S1 Se1 Zr1, neutral Se vacancy (site 2 of 3) in a sheet, supercell of 24 atoms by GGA-PBE → work function φ 4.94 eV
ordered Hf0.5Zr0.5B2 in #71 by DFT-LDA (remark: doubtful: it includes the strain energy of another functional's geometry) → formation energy from the elements -1.09 eV per atom
Si6GeC5 in Pm by r²SCAN → average DOS within approximately ±0.4 eV of the Fermi level 0.075 states/eV per atom
titanium aluminum oxide TiAlO3 in #161 by GGA-PBEsol → lattice parameter a 4.959 Å, unit-cell edge length c 13.33 Å, crystallographic density D_x 4.311 g/cm3, mean NN distance 1.898 Å, shortest interatomic distance d_min 1.872 Å
ordered ZnSe0.5Te0.5 in #156 by GGA-PBEsol → bulk elastic modulus 56 GPa
Ge1 I2 in #166 by LDA (VWN) → calculated VBM–CBM gap 1.82 eV; vs expt.: Ge1 I2 (P-3m1): band gap = 2.59 eV (optical measurement)
zinc-blende ZnTe by DFT-LDA → volume per atom 27.1 Å^3/atom; vs expt.: volume = 28.08 Å³/atom (diffraction)
intermetallic TaMo in #65, (100) face, 8.1 Å thick film by GGA-PBE → work function φ 3.87 eV
tsumoite (BiTe) by PBE+D3(BJ) → lattice parameter a 4.415 Å, unit-cell edge length c 23.82 Å; vs expt.: a = 6.47 Å (298 K)
ordered Cd0.5Hg0.5Te in #26, (110) face, 8.0 Å thick film by PBEsol+D3(BJ) → ionization energy 5.11 eV
tantalum arsenide TaAs in #109, (110) face, 4.9 Å thick film by r²SCAN → mean NN distance 2.585 Å, slab thickness between the outermost nuclei 4.029 Å, shortest interatomic distance d_min 2.552 Å
cobalt nickel silicide Co3NiSi8 in #65, neutral Si vacancy (next to 3 Co and 1 Ni), 24-atom host supercell, chemical potentials taken from the elemental phases by GGA-PBEsol → ΔE_f 2.72 eV
cubic BAs in #216, (110) face, 15.3 Å thick film by GGA-PBE → mean NN distance 2.063 Å, slab thickness between the outermost nuclei 13.97 Å, shortest interatomic distance d_min 2.012 Å
ZrSi2 in Cmcm, (001) surface, 11.0 Å film by GGA-PBEsol → work function φ 4.30 eV; vs expt.: ZrSi2 (Cmcm): work function = 3.9 eV
Al3InP2AsSb in Pmm2 by GGA-PBE → polycrystalline shear modulus in the Voigt-Reuss-Hill approximation 35.56 GPa, E_VRH 89.86 GPa, maximum zone-centre vibrational frequency of the computational cell 388.4 cm-1, ΔE_mix vs. Pmm2 In4P2AsSb and Pmm2 Al4P2AsSb 7.574 meV per atom, ν (Hill average) 0.264, Vickers hardness (empirical model) 5.369 GPa
SnCdTe2 in R-3m by optB88-vdW (remark: doubtful) → average DOS within approximately ±0.4 eV of the Fermi level 0.224 states/eV per atom
gold bromide AuBr in #138, freestanding sheet, number of layers: 3 by PBE+D3(BJ) → cleavage energy 0.31 J/m^2
intermetallic Fe2Co in #69, (010) face, 6.0 Å thick film by GGA-PBEsol → work function φ 4.98 eV
Al1 Ga3 N3 P1 in #8, (010) face, 6.7 Å thick film by r²SCAN → CBM depth below vacuum 3.52 eV
Al2 As1 Ga2 P3 in #8 by GGA-PBEsol → static relative permittivity 11.9
Cu2ClI in Pmc21, (010) surface, 7.0 Å film by PBE+D3(BJ) → ionization energy 4.38 eV
hafnium zirconium tin selenide HfZrSnSe6 in #156, neutral Sn vacancy, 36-atom host supercell, chemical potentials taken from the elemental phases by PBE+D3(BJ) (remark: doubtful) → ΔE_f 4.52 eV
alpha-NaVO3, (001) face, 11.1 Å thick film by DFT-LDA (remark: doubtful: it includes the strain energy of another functional's geometry) → E_surf 0.57 J/m^2
niobium molybdenum sulfide NbMoS4 in #8, freestanding sheet, 1-layer by revPBE → average DOS within approximately ±0.2 eV of the Fermi level 0.519 states/eV per atom